DFT results

At the r²SCAN level, monoclinic hafnium zirconium oxide HfZrO4 (space group P21, no. 4) shows a r2SCAN band gap at 300 K of 3.93 eV. According to r²SCAN, half-Heusler NiScSb has a r2SCAN band gap at 300 K of 0.29 eV. When NiScSb (F-43m) is measured, the band gap is 0.38 eV (Arrhenius fit of resistivity). According to r²SCAN, tetragonal silver magnesium tin sulfide Ag2MgSnS4 (space group I-4, no. 82) has a r2SCAN band gap at 300 K of 1.11 eV. According to r²SCAN, monoclinic beryllium arsenide BeAs2 (space group C2/c, no. 15) has a r2SCAN band gap at 300 K of 0.53 eV. At the r²SCAN level, orthorhombic silver indium sulfide AgInS2 (space group Pna21, no. 33) shows a r2SCAN band gap at 300 K of 0.86 eV. Measurements on AgInS2 (Pna21) find a band gap of 1.96 eV (orthorhombic, single crystal).